Compound; Symmetry; System; experiment; Theory; Result
(11-20)-oriented B2NP surface; P3m1; 8.7 Å thick; -; GGA-PBEsol; ionization energy 4.75 eV
(110)-oriented bcc molybdenum surface; -; 6.7 Å thick; work function 4.95 eV ((110) face); GGA-PBEsol; work function 4.79 eV